{"formula": "Se2 Si1", "sg": "Ibam, orthorhombic", "experimental value": "Se2 Si1 (phase not stated): band gap = 2.4 eV", "xc": "HSE", "theoretical band gap [eV]": 2.44}
{"formula": "O3 Sc1 Y1", "sg": "R3c, rhombohedral", "case": "uniaxially strained by -2.25% along [0001]", "xc": "DFT-LDA", "hole mass (harmonic mean over directions) [m_e]": 1.269, "energy relative to the unstrained cell [meV/atom]": 3.143, "uniaxial stress, positive in tension [GPa]": -3.368}
{"formula": "Al2PAs", "sg": "P3m1", "xc": "HSE06@PBE", "theoretical band gap [eV]": 1.97}
{"formula": "Ag1 La1 O6 Ti2", "sg": "P4/mmm, tetragonal", "xc": "MACE-MPA-0+D3(BJ) (machine-learned potential)", "bulk modulus [GPa]": 201}
{"formula": "Ga2 In1 P3", "sg": "R3, rhombohedral", "xc": "GGA-PBE", "electron effective mass [m_e]": 0.09}
{"formula": "HfVSe4", "sg": "Cmmm", "xc": "GGA-PBEsol", "magnetic moment [μB/atom]": 0.18}
{"formula": "S1 Se1 Ti1", "sg": "P3m1, trigonal", "case": "lattice parameters set to HfSSe values", "xc": "GGA-PBEsol", "theoretical band gap [eV]": 0.15}
{"formula": "C6 Nb1 Ta5", "sg": "P-6, hexagonal", "case": "at 1.5 GPa", "xc": "GGA-PBE", "lattice constant a [Å]": 5.293, "lattice constant c [Å]": 6.027, "density [g/cm³]": 12.15, "mean distance to the nearest neighbour [Å]": 2.167, "shortest distance from Nb to its first shell of neighbours [Å]": 2.215, "longest distance from Nb to its first shell of neighbours [Å]": 2.215}
{"formula": "F1 Li1 Nb4 O5", "sg": "P4/mmm, tetragonal", "xc": "GGA-PBEsol", "density of states within about 0.4 eV of the Fermi level [states/eV per atom]": 0.238}
{"formula": "VTaSi2", "sg": "R-3m", "xc": "optB88-vdW", "density of states within about 0.2 eV of the Fermi level [states/eV per atom]": 0.827, "mean Fermi velocity [10⁵ m/s]": 3.440}
{"formula": "layered hexagonal AlN", "sg": "P6_3/mmc, hexagonal", "case": "initialized in the P63/mmc phase", "experimental value": "AlN (F-43m): highest zone-centre phonon = 646 cm⁻¹ (film, infrared spectroscopic ellipsometry)", "xc": "GGA-PBE", "remark": "without LO-TO splitting", "highest zone-center phonon [cm-1]": 677}
{"formula": "Hg1 Mo1 Ta2", "sg": "Fm-3m, cubic", "xc": "GGA-PBE", "remark": "without LO-TO splitting", "highest zone-center phonon [cm-1]": 182}
{"formula": "Ge1 Hf2 O8 Si1", "sg": "I-4m2, tetragonal", "case": "lattice parameters set to Hf2SnSiO8 values", "xc": "PBE0@PBE", "theoretical band gap [eV]": 6.92}
{"formula": "RuCo2Ni2Si10", "sg": "R-3m", "case": "-2% biaxial strain in the (0001) plane", "xc": "SevenNet-l3i5 (machine-learned potential)", "volume [Å³/atom]": 13.3}
{"formula": "B3 ZnO", "experimental value": "ZnO (hexagonal, P63mc): bulk modulus = 143 GPa (293 K, polycrystal average from single-crystal data)", "xc": "PBE+D3(BJ)", "bulk modulus [GPa]": 138}
{"formula": "Ta2 Zr1", "sg": "Fmmm, orthorhombic", "xc": "PET-OMAD-S (machine-learned potential)", "bulk modulus [GPa]": 135}
{"formula": "Cs4 Ge3 S3", "sg": "Fmm2, orthorhombic", "xc": "revTPSS", "density of states within about 0.2 eV of the Fermi level [states/eV per atom]": 0.265}
{"formula": "As1 Ga2 P1", "sg": "Pmn2_1, orthorhombic", "case": "uniaxially strained by +0.8% along [010]", "xc": "GGA-PBEsol", "volume [Å³/atom]": 21.4}
{"formula": "Hf1 O8 Zr3", "sg": "Amm2, orthorhombic", "case": "ε_biax = +1.5% in the (001) plane", "xc": "PET-MAD-S 1.6 (machine-learned potential)", "volume [Å³/atom]": 11.5}
{"formula": "Ge2 Si1 Zr1", "sg": "P-4m2, tetragonal", "xc": "GGA-PBEsol", "density of states within about 0.4 eV of the Fermi level [states/eV per atom]": 0.591}
{"formula": "Se", "sg": "P3_121, trigonal", "case": "ε_biax = +4.5% in the (0001) plane", "experimental value": "unstrained Se (P3121): volume = 26.10 Å³/atom (diffraction)", "xc": "PET-OMAD-S+D3(BJ) (machine-learned potential)", "volume [Å³/atom]": 23.5}
{"formula": "InGaS2", "sg": "P3m1", "xc": "PET-OMat-S+D3(BJ) (machine-learned potential)", "elastic constant C44 [GPa]": 11.06, "Poisson's ratio (Hill average)": 0.247}
{"formula": "Ge2 S1 Se3 Sn2", "sg": "Pm, monoclinic", "xc": "DFT-LDA", "volume [Å³/atom]": 23.1}
{"formula": "FePdB2", "sg": "I-4m2", "xc": "GGA-PBE", "density of states within about 0.2 eV of the Fermi level [states/eV per atom]": 0.618, "spin polarisation near the Fermi level [%]": -63.81, "largest spin moment on one atom [μB]": 0.900}
{"formula": "As2 B3 Sb1", "sg": "Imm2, orthorhombic", "xc": "WC", "volume [Å³/atom]": 14.9}
{"formula": "Pt4 Se5 Te3", "sg": "P3m1, trigonal", "xc": "DFT-LDA", "theoretical band gap [eV]": 0.00}
{"formula": "Ge2 Ni1 Pt1", "sg": "Pmn2_1, orthorhombic", "case": "uniaxially strained by +3% along [001]", "xc": "GGA-PBE", "volume [Å³/atom]": 15.6}
{"formula": "InAl3O6", "sg": "R3", "xc": "r²SCAN", "formation energy [eV/atom]": -2.88}
{"formula": "Cd1 Pt2 Zn1", "sg": "P4/mmm, tetragonal", "xc": "DFT-LDA", "remark": "doubtful: it includes the strain energy of another functional's geometry", "formation energy [eV/atom]": -0.46}
{"formula": "K2TaNbO6", "sg": "P4mm", "case": "-1.5% uniaxial strain along [100]", "xc": "optB88-vdW", "hole mass (harmonic mean over directions) [m_e]": 1.504}
{"formula": "antiperovskite Cr3PtN", "case": "spin-polarized, FM", "xc": "WC", "magnetic moment [μB/atom]": 0.11}
{"formula": "Mn5 Si3", "sg": "P6_3/mcm, hexagonal", "case": "uniaxially strained by +1% along [11-20]", "xc": "r²SCAN", "density of states within about 0.4 eV of the Fermi level [states/eV per atom]": 0.949}